FeSiO3 (space group Pbca) / B3LYP / theoretical direct gap Eg^dir: 3.66 eV
rhombohedral potassium iodate / revPBE (remark: it relaxed far from the starting structure) / theoretical direct gap Eg^dir: 3.14 eV; vs expt.: KIO3 (P1): optical gap = 4.02 eV (single crystal, 298 K, optical absorption edge)
BiMg2VO6 (space group Pnma) / revPBE / theoretical direct gap Eg^dir: 3.31 eV
ZrSeS (space group P3m1) / HSE06 / theoretical direct gap Eg^dir: 2.07 eV
Tl6SI4 (space group P4/mnc) / LAK / theoretical direct gap Eg^dir: 2.22 eV; vs expt.: band gap = 2.04 eV (direct)
Ruddlesden-Popper Sr2TiO4 (space group I4/mmm) / HSE06+D3 / theoretical direct gap Eg^dir: 3.79 eV
lead(II) fluoride (space group Fm-3m) / MS2 / theoretical direct gap Eg^dir: 4.60 eV; vs expt.: band gap = 5.84 eV (298 K, reflectance)
ilmenite iron(II) titanate (space group R-3), DFT+U geometry obtained with the r2SCAN functional / B3LYP / theoretical direct gap Eg^dir: 2.82 eV